Calculated properties

* Ag1 La1 Pb1 (P63mc): PBEsol lattice parameter along the a axis 4.863 angstrom, unit-cell parameter c 7.751 angstrom, density 9.496 g/cm3, mean distance to the closest neighbouring atom 2.988 angstrom
* As2 La3 Sb1 (P-3m1): MACE-MPA-0 (machine-learned potential) (remark: without LO-TO splitting) highest Γ-point phonon frequency 163 cm-1
* C1 Mo1 Ti1 (Pmn21): BEEF-vdW atomic volume 12.6 Å3/atom
* As1 La1 N1 Pt1 (P4/nmm): r2SCAN atomic volume 18.1 Å3/atom
* CsHF (C2/m), +1.5% uniaxial strain along [100]: PBEsol (remark: without LO-TO splitting) highest Γ-point phonon frequency 4002 cm-1
* TiRu6P4 (P-6m2): PBEsol (remark: without LO-TO splitting) highest Γ-point phonon frequency 484 cm-1
* 1T-NbS2: HSE06+D3(BJ) atomic volume 17.7 Å3/atom
* NiRu3Cu8 (P-3m1): PBEsol electronic density of states near the Fermi level (within about 0.4 eV) 0.743 states/eV per atom, arithmetic mean of the Voigt and Reuss shear moduli 86.16 GPa, Hill Young's modulus EH 227.7 GPa, elastic tensor component C11 375.7 GPa, elastic tensor component C12 160.0 GPa, elastic tensor component C13 124.6 GPa
* K1 P1 Sr1 (F-43m): PBEsol on HSE06 bands + SOC μn (directional avg., T = 300 K) 156.7 cm²/Vs
* Cs1 F6 K1 Pb1 (P3m1), -3% equibiaxial strain in (0001): OFR2 strain-induced change in total energy 5.371 meV/atom, mean biaxial stress (tension positive) -1.591 GPa
* As1 Cs3 S3 (R3m): r2SCAN+D4 mh* (harmonic average over directions) 2.237 m_e
* Cu3 O6 Sc2 Y1 (C2/m): WC (remark: doubtful: it includes the strain energy of another functional's geometry) formation energy from the elements -2.40 eV per atom
* In1 O4 Ta1 (Cmmm), uniaxial strain ε = +2% along [100]: LDA atomic volume 12.2 Å3/atom; vs experiment: unstrained In1 O4 Ta1 (P2/c): volume 11.98 Å³/atom (diffraction)
* Ba2 Ca1 Nb1 O6 (C2/m): HSE12s calculated bandgap 0.00 eV
* HgZn3S2Se2 (P3m1): PET-OMAD-S (machine-learned potential) incompressibility 64 GPa
* Ni1 Si1 Y1 (P4/nmm): PBEsol atomic volume 17.2 Å3/atom